DFT results

| compound | symmetry | case | expt. | method | remark | maximum zone-center phonon frequency (no LO-TO splitting) [cm-1] |
|---|---|---|---|---|---|---|
| B5N4P | I-4 | under uniaxial strain of +1.6% in the [001] direction | - | DFT (PBEsol) | without LO-TO splitting | 1041 |
| Ca2Zn3Si | R-3m | - | - | DFT (PBEsol) | without LO-TO splitting | 240 |
| wurtzite beryllium oxide | P63mc | shear strain of +5.4% between the [11-20] and [0001] directions | unstrained BeO (bromellite, P63mc): highest zone-centre phonon 1097 cm⁻¹ (Raman) | DFT (PBEsol) | without LO-TO splitting | 874 |
| intermetallic Hf3Zn2In | P4/mmm | - | - | r2SCAN meta-GGA | without LO-TO splitting | 185 |
| silver copper indium selenide AgCuIn2Se4 | I-4 | at 4 GPa | - | r2SCAN meta-GGA | without LO-TO splitting | 232 |
| KAuSe2 | P4/mbm | -1% biaxial strain in the (100) plane | unstrained KAuSe2 (P4/mbm): highest zone-centre phonon 231 cm⁻¹ (far-infrared absorption) | PET-MAD-S 1.6 (machine-learned potential) | without LO-TO splitting | 226 |
| GaAlBAs3 | C2221 | - | - | DFT (PBEsol) | without LO-TO splitting | 595 |
| Cd4SSeTe2 | Pmm2 | - | - | rVV10 | without LO-TO splitting | 216 |